At the LAK level, monoclinic B5 N6 Sb1 (Cm, no. 8) (lattice parameters set to AlB5N6 values) shows a harmonic average of the effective mass of holes over crystal directions of 0.759 m_0.
In the lab, MgTe (P63mc) shows a volume of 33.00 Å³/atom (diffraction). According to DFT (PBE), wurtzite magnesium telluride has an atomic volume of 34.5 A^3/atom.
At the DFT (PBEsol) level, orthorhombic Hf1 O8 Ti2 W1 (C222, no. 21) shows a unit-cell parameter a of 5.519 angstrom, a b of 9.740 angstrom, a cell length c of 5.516 angstrom, a mass density of 6.564 g/cc and a mean nearest-neighbour distance of 1.962 angstrom.
At the SevenNet-0 (machine-learned potential) level, orthorhombic Cd3 Pb3 S1 Te5 (Pmmm, no. 47) (remark: without LO-TO splitting) shows a highest optical phonon frequency at Γ of 116 1/cm.